r2SCAN+rVV10 run on ThAsTe in P4/nmm finished: density = 8.78 g/cm³, energy above competing phases = 11 meV/atom, cohesive energy = 5.31 eV/atom, states at Fermi level = 0.21 per eV per atom
r2SCAN+rVV10 run on ordered AlTe0.5Se0.5 in P-6m2 finished: volume = 28.0 Å³ per atom
DFT-r2SCAN run on Ca3YZn4 in P4/mmm finished: volume = 23.9 Å³ per atom
r2SCAN+rVV10 run on CuIn5Te8 in C2 finished: density = 5.79 g/cm³, energy above competing phases = -8 meV/atom, cohesive energy = 3.07 eV/atom
DFT-r2SCAN run on K4OsO6 in R-3c finished: density = 3.94 g/cm³, energy above competing phases = -48 meV/atom, cohesive energy = 4.16 eV/atom
HSE06+D3 run on HgTeSe2 in C2/m finished: magnetic moment = 0.00 μB per atom
strained cells' stresses (r2SCAN) run on tetragonal barium peroxide in I4/mmm finished: longitudinal modulus, as AMSET was given it = 131 GPa
r2SCAN+rVV10 run on Sn2P2S6 in P21/c finished: volume = 23.0 Å³ per atom; vs measured: volume = 22.66 Å³/atom (diffraction)